Simulation summary

With DFT (r2SCAN), we obtain for MnIr2 [Pnma] a partial DOS of Mn 3d states at E_F per eV and Mn atom of 0.41 and a partial DOS of Ir 5d states at E_F per eV and Ir atom of 0.78.
Calculations on Y2Rh5InGe2 [P4/mbm] with DFT (r2SCAN) yield an unscreened plasma frequency of 3.16 eV, a √⟨v_F²⟩ of 5.19 ×10⁵ m/s, a ρλ of 26.5 ×10⁻¹⁶ Ω m², a plasma frequency along the direction where it is lowest of 1.57 eV, a maximum Drude plasma frequency of 5.00 eV and a ρλ product along the best axis of 10.9 ×10⁻¹⁶ Ω m².
Calculations on TiV5C6 [C2/m] with DFT (r2SCAN) yield a C44 of 233 GPa, a C55 of 233 GPa, a C66 of 217 GPa, a C15 of -22.9 GPa, a C25 of 22.5 GPa and a C35 of 1.3 GPa.
With DFT (r2SCAN), we obtain for Mg3Ni6Ga2 [Im-3m] a C_abs/V of a small sphere in water (400–700 nm) of 20 μm²/μm³ and a C_abs/V of a small sphere in water (700–1350 nm) of 4.5 μm²/μm³.
With DFT (r2SCAN), we obtain for Sc4Au5Al [P4/mmm] an interband ε_2 at 0.5 eV of 86, an interband ε_2 at 0.75 eV of 40, an interband ε_2 at 1 eV of 27, an interband ε_2 at 1.25 eV of 18, an interband ε_2 at 1.5 eV of 15 and an interband ε_2 at 2 eV of 9.5.
With r2SCAN+rVV10, we obtain for RbLi2Sb [Pmmn] a minimum lithium–antimony bond distance d_min of 2.80 Å and a minimum rubidium–lithium bond distance d_min of 3.52 Å.
Calculations on α-GeSe [Pnma] with r2SCAN+rVV10 yield a slope of E_g versus pressure of -61.9 meV/GPa, a calculated volumetric deformation potential of the energy gap of 1.59 eV, a calculated direct band gap deformation potential ∂E_g,dir/∂ln V of 1.59 eV and a bulk modulus B of 25.8 GPa. In experiments on it, the bulk modulus is 37.9 GPa.
Calculations on Rb3TiF8 [Cmcm] with DFT (r2SCAN) yield a spin splitting between the valence band edges of 0.41 eV and a width of the fully spin-polarized energy window above the CBM of 2.50 eV.
Calculations on BaAg2SbCl8 [P-1] with r2SCAN+rVV10 yield an occupation n_5p per Sb atom of 2.0, an occupation n_3p per Cl atom of 5.5 and a centroid of the occupied Cl 3p PDOS (E_F = 0) of -2.83 eV.
With r2SCAN+rVV10, we obtain for SrCaNI [R3m] an average electron effective mass of 0.54 m_0.
Calculations on CrH16C8O2Br2 [P-1] with r2SCAN+rVV10 yield an energy above the hull (EAH) of 140 meV atom⁻¹, a cohesive energy of the solid of 4.19 eV per atom and a density ρ of 2.24 g/cm³.
Calculations on Zr5Sb [Cmmm] with DFT (r2SCAN) yield an average volume per atom of 23 Å3/atom.